Compound; Space group; Method; Volume per atom [A^3/atom]; measured
monoclinic PbTaSi2C2Ge2; P2, monoclinic; DFT (PBE); 18.5; -
triclinic Zn6STe5; P1, triclinic; r2SCAN meta-GGA; 26.9; -
orthorhombic Hf3Ge3N4O6; Amm2, orthorhombic; r2SCAN+rVV10; 12.4; -
hexagonal CdSe (cadmium selenide); P63/mmc, hexagonal; PET-OMat-S (machine-learned potential); 24.1; CdSe (P63mc): volume 28.05 Å³/atom (diffraction)
cubic Ba2AgSb; Fm-3m, cubic; PET-OMAD-S (machine-learned potential); 34.4; -
hexagonal SnSSe; P63mc, hexagonal; PBE+D3(BJ); 24.2; -
monoclinic InGaAlBSb4; Cm, monoclinic; DFT (PBE); 28.4; -
rhombohedral In2SbBi; R3m, rhombohedral; DFT (PBE); 38.4; -
Sn3Ge5; P-43m; GFN1-xTB (tight binding); 27.1; -
trigonal Ta2VC3; P-3m1, trigonal; MACE-MPA-0 (machine-learned potential); 10.5; -
monoclinic NbWS2Te2; Cm, monoclinic; rev-vdW-DF2; 21.8; -
AlGa3P4; P-43m; r2SCAN meta-GGA; 20.3; -
cubic KCdCl3 (potassium cadmium trichloride); Pm-3m, cubic; MACE-MPA-0 (machine-learned potential); 29.2; -
hexagonal RuPt; P-6m2, hexagonal; PET-OMat-S (machine-learned potential); 14.7; -
tetragonal MnAu4; I4/m, tetragonal; DFT (PBEsol); 16.4; -
monoclinic IrCo4; C2/m, monoclinic; PET-OMat-S (machine-learned potential); 11.7; -